First-principles data

When a two-dimensional crystal of Hf3SSe5 (space group R3) (2-layer stack) is calculated with DFT-LDA, the ionization potential is 5.85 eV. When Hf2ZrTiO8 (space group C222) is calculated with DFT (PBE), the density ρ is 6.328 g cm⁻³, the mean nearest-neighbour distance is 2.018 Å, the a-axis lattice constant is 5.597 Å, the cell length b is 10.44 Å, the cell length c is 5.605 Å and the average distance from Zr to its 6 nearest neighbors is 2.104 Å. We ran DFT (PBEsol) on a (110)-oriented thortveitite-type magnesium pyroarsenate surface (15.3 Å thin film) and found that its electron affinity χ is 4.40 eV. We ran DFT (PBEsol) on ordered IrAl0.25Ga0.75 (space group Im-3m) and found that its speed of sound (shear waves, polycrystal) is 2.049 km s⁻¹ and its elastic-constant Debye temperature TD is 288.0 K. We ran DFT (PBEsol) on Mg3ZnHg2O6 (space group C2) and found that its average distance from Zn to its 4 nearest neighbors is 1.983 Å and its average distance from Hg to its 4 nearest neighbors is 2.238 Å. We ran DFT-LDA on a neutral Sn-on-Au antisite (next to 9 Au and 3 Sn) in Au5Sn (space group R32) (24-atom cell) (remark: doubtful) and found that its density of electronic states g(E) within roughly 0.4 eV on either side of the Fermi level is 0.298 states/eV per atom. We ran r2SCAN meta-GGA on barium pernitride (space group C2/c) and found that its density of electronic states g(E) within roughly 0.2 eV on either side of the Fermi level is 0.476 states/eV per atom. We ran DFT (PBE) on the (100) surface of In2GaAs3 (space group I-4m2) (6.3 Å film) and found that its electron affinity χ is 4.57 eV. When cubic ruthenium ditelluride is calculated with PET-OMAD-S (machine-learned potential), the formation enthalpy is -0.32 eV per atom. As measured, it has a formation enthalpy of -121.1 kJ/mol, or -0.4184 eV/atom (powder, 298.15 K, Knudsen effusion mass spectrometry at 860-1030 K). When Hf3ZrN4 (space group Pm-3m) is calculated with DFT (PBEsol), the formation enthalpy is -1.98 eV per atom. We ran DFT (PBE) on HfZr2Ti2N5 (space group I4/mmm) and found that its a-axis lattice constant is 3.158 Å and its cell length c is 22.40 Å. We ran DFT-LDA on neutral oxygen at an interstitial site in willemite-II silicon nitride (28-atom supercell) and found that its calculated largest energy gap near the Fermi level is 3.236 eV and its calculated energy of the lowest unoccupied state relative to the highest occupied state is 3.236 eV. In experiments on undoped Si3N4 (amorphous), the band gap is 5.0 eV (298 K). We ran PET-OMat-S+D3(BJ) (machine-learned potential) on In2ScAlN4 (space group P2/m) and found that its Voigt–Reuss–Hill shear modulus is 111.7 GPa, its Hill Young's modulus EH is 282.1 GPa, its frequency of the highest optical mode at Γ in the computed cell is 634.5 1/cm, its Poisson's ratio from the Hill-averaged bulk and shear moduli is 0.263, its longitudinal sound velocity vl (polycrystalline) is 7.259 km s⁻¹ and its speed of sound (shear waves, polycrystal) is 4.114 km s⁻¹. When a (111)-oriented cesium hexachlorotitanate surface (space group Fm-3m) (11.8 Å thin film) is calculated with DFT (PBEsol), the mean nearest-neighbour distance is 2.609 Å, the vertical distance between the film's topmost and bottommost nuclei is 8.639 Å and the smallest interatomic separation is 2.330 Å. We ran rev-vdW-DF2 on a (110)-oriented γ-CuTi-type ZrAg surface (9.7 Å thin film) and found that its density of electronic states g(E) within roughly 0.2 eV on either side of the Fermi level is 0.818 states/eV per atom. When AlInO3 (space group R32) is calculated with DFT (PBEsol) (remark: doubtful), the orientationally averaged effective hole mass (harmonic average) is 1.727 m_e. When the (11-20) surface of HfWN2 (space group P-6m2) (4.4 Å film) is calculated with DFT (PBE), the mean nearest-neighbour distance is 2.049 Å, the vertical distance between the film's topmost and bottommost nuclei is 2.978 Å and the smallest interatomic separation is 2.012 Å. We ran DFT (PBEsol) on a (111)-oriented fcc copper surface (10.3 Å thin film) and found that its γ_surf is 1.66 J m-2. Experiment gives Cu (fcc, Fm-3m) a mean surface energy of 1.7 J/m². When PtRuPd2Ni2Si3 (space group Amm2) is calculated with DFT (PBEsol), the density of electronic states g(E) within roughly 0.4 eV on either side of the Fermi level is 0.461 states/eV per atom and the mixing enthalpy with respect to Amm2 PtPd3Ni2Si3 and Amm2 PtRu3Ni2Si3 is 20.87 meV atom⁻¹. When a neutral vacancy on the arsenic sublattice in InGaPAs (space group Pmm2) (32-atom supercell) is calculated with r2SCAN meta-GGA, the average outward displacement of the defect's nearest neighbors is -0.176 Å and the maximum host-atom displacement is 0.537 Å. We ran DFT (PBE) on a (11-20)-oriented Ge3C surface (space group P3m1) (7.3 Å thin film) and found that its calculated bandgap energy is 0.20 eV. We ran r2SCAN meta-GGA on a nitrogen-for-oxygen substitution in tetragonal lanthanum vanadate (x_N = 4.17%) and found that its a-axis lattice constant is 7.479 Å, its cell length c is 6.558 Å, its ⟨dNN⟩ at the dopant site is 1.780 Å and its relative change in volume per atom is 0.575 %. When HfZrTi2O8 (space group Pmmm) is calculated with r2SCAN meta-GGA, the density ρ is 5.886 g cm⁻³, the mean nearest-neighbour distance is 2.003 Å, the a-axis lattice constant is 3.112 Å, the cell length b is 6.673 Å, the cell length c is 6.705 Å and the average distance from Hf to its 6 nearest neighbors is 2.054 Å. When a (10-11)-oriented RuIr surface (space group R-3m) (7.0 Å thin film) is calculated with DFT (PBE), the γ_surf is 2.66 J m-2. We ran HSE06@PBE on a nitrogen-for-oxygen substitution (site 1 of 3) in GeSi2O6 (space group C2) (x_N = 16.7%) (remark: doubtful) and found that its calculated largest energy gap near the Fermi level is 2.655 eV. When Cu4BiAsP2S4 (space group Pm) is calculated with DFT-LDA (remark: doubtful: it includes the strain energy of another functional's geometry), the mixing enthalpy with respect to Pm Cu4BiAs3S4 and Pm Cu4BiP3S4 is 4.677 meV atom⁻¹. When PbNiI4 (space group C2/m) is calculated with rev-vdW-DF2, the net magnetic moment μ is 0.33 μB/atom. We ran r2SCAN meta-GGA on a (001)-oriented MoSi surface (space group P213) (7.3 Å thin film) and found that its work function φ is 4.19 eV. When Na2Li4MnCl8 (space group I4/mmm) is calculated with RPBE (remark: doubtful: it includes the strain energy of another functional's geometry), the mixing enthalpy with respect to Fm-3m Na6MnCl8 and Fm-3m Li6MnCl8 is 24.95 meV atom⁻¹. We ran DFT (PBEsol) on the (11-20) surface of Fe2TeSe (space group R-3m) (5.5 Å film) (remark: doubtful) and found that its density of electronic states g(E) within roughly 0.2 eV on either side of the Fermi level is 1.419 states/eV per atom. We ran DFT (PBEsol) on a (11-20)-oriented TiWC surface (space group P3m1) (6.0 Å thin film) and found that its density of electronic states g(E) within roughly 0.2 eV on either side of the Fermi level is 0.880 states/eV per atom. When a (100)-oriented Cs2PdI6 surface (space group I4/mmm) (13.8 Å thin film) is calculated with r2SCAN meta-GGA, the calculated direct band gap is 0.725 eV.